Simulation summary

At the r²SCAN level, tetragonal LuO₂ (P4/nmm) shows an average volume per atom of 10.7 Å³/atom.

According to PBEsol, Zn2Ga3AlO8 (R-3m) (+1.5% biaxial strain in the (0001) plane) has an average volume per atom of 10.4 Å³/atom.

According to r²SCAN, rhombohedral MgTi₄O₈ (R3̄m) (+1.6% isotropic strain within the (0001) plane) has an average volume per atom of 11.5 Å³/atom.

According to LDA, FeB4 (Pnnm) (-1.6% biaxial strain in the (100) plane) has an average volume per atom of 6.8 Å³/atom. Experiment gives unstrained FeB4 (Pnnm) a volume of 7.28 Å³/atom (diffraction).

According to PBE, rhombohedral La₂Au₄AgGa (R3̄m) has an average volume per atom of 22.8 Å³/atom.

According to PBE, hexagonal close-packed osmium has an average volume per atom of 14.3 Å³/atom. Experiment gives it a volume of 13.98 Å³/atom (diffraction).

According to PBE, ilmenite (TiFeO₃) (+1.2% isotropic strain within the (0001) plane) has an average volume per atom of 10.6 Å³/atom. Experimentally, unstrained TiFeO3 (R-3) has a volume of 10.53 Å³/atom (diffraction).

According to rigid-ion Morse (force field), Ba3Ti2SnO9 (Cmmm) (+1.2% uniaxial strain along [100]) has an average volume per atom of 13.3 Å³/atom.

At the SevenNet-l3i5 (machine-learned potential) level, orthorhombic Ca₃PAs (Pmm2) shows an average volume per atom of 32.6 Å³/atom.

According to PET-OMat-S (machine-learned potential), tetragonal PbCdGeS₄ (I4̄) has an average volume per atom of 29.7 Å³/atom.

According to r²SCAN, orthorhombic AsGaS₂Te (Imm2) has an average volume per atom of 27.7 Å³/atom.

According to PBEsol, NaSbSe2 (R-3m) has an average volume per atom of 25.3 Å³/atom.

According to LDA, ScCu2InO4 (C2/m) has an average volume per atom of 12.8 Å³/atom.

According to PBE, Rh2CoSi4 (Pnma) has an average volume per atom of 13.7 Å³/atom.

According to PBE+D3(BJ), B4N3As (P-6m2) has an average volume per atom of 11.3 Å³/atom.

According to PBE+U, hexagonal SrVGe₃O₉ (P6̄c2) has an average volume per atom of 14.4 Å³/atom.

At the PET-MAD-S 1.6 (machine-learned potential) level, TaSiC2 (R3m) shows an average volume per atom of 12.2 Å³/atom.

According to PBE, monoclinic HfTiSi₂O₈ (Pm) (-2% isotropic strain within the (001) plane) has an average volume per atom of 9.6 Å³/atom.

According to r²SCAN, MnP-type PdSn has an average volume per atom of 19.5 Å³/atom. Measurements on it find a volume of 18.74 Å³/atom (diffraction).

At the r²SCAN level, orthorhombic InGaAsSb (Pmm2) shows an average volume per atom of 28.7 Å³/atom.

According to PBE+U, monoclinic Ba₂Mn₃F₁₀ (C2/m) has an average volume per atom of 15.3 Å³/atom.

At the vdW-DF-C09 level, ZnO (P4/mmm) (remark: doubtful: it relaxed to a cell whose proportions differ from the given one's by over 8%) shows an average volume per atom of 12.5 Å³/atom. Experiment gives ZnO (P63mc) a volume of 11.80 Å³/atom (diffraction).

At the PBEsol level, orthorhombic Mg₂Pb₃S₄Se (Imm2) (+2% isotropic strain within the (001) plane) shows an average volume per atom of 23.8 Å³/atom.

According to PBE, monoclinic Mn₂SeTe (P2/m) (under uniaxial strain of +3% in the [001] direction) has an average volume per atom of 22.3 Å³/atom.

At the PBEsol level, orthorhombic niobium(V) oxide (Pmm2) (-0.5% isotropic strain within the (010) plane) shows an average volume per atom of 12.2 Å³/atom. Experimentally, unstrained Nb2O5 (C2/c) has a volume of 11.91 Å³/atom (diffraction).

According to PBE, monoclinic PbGe₄SiN₈ (C2/m) has an average volume per atom of 10.9 Å³/atom.

At the PET-OMat-S (machine-learned potential) level, orthorhombic MnCoNi₂ (Pmmm) (under uniaxial strain of +0.75% in the [010] direction) shows an average volume per atom of 11.4 Å³/atom.

At the r²SCAN level, ZrHf3O8 (P2/m) shows an average volume per atom of 12.6 Å³/atom.

According to PBE+D3, trigonal Al₂AsP (P3m1) has an average volume per atom of 21.9 Å³/atom.

According to MACE-MPA-0+D3(BJ) (machine-learned potential), tetragonal Ga₄NPAs₂ (I4̄) has an average volume per atom of 18.7 Å³/atom.

According to PBEsol, orthorhombic TiVSi₄ (Amm2) (+1.2% isotropic strain within the (010) plane) has an average volume per atom of 13.5 Å³/atom.

At the PBE+D3(BJ) level, fluorite-type strontium fluoride (-1.2% isotropic strain within the (110) plane) shows an average volume per atom of 16.5 Å³/atom. Experimentally, unstrained SrF2 (Fm-3m) has a volume of 15.54 Å³/atom (diffraction).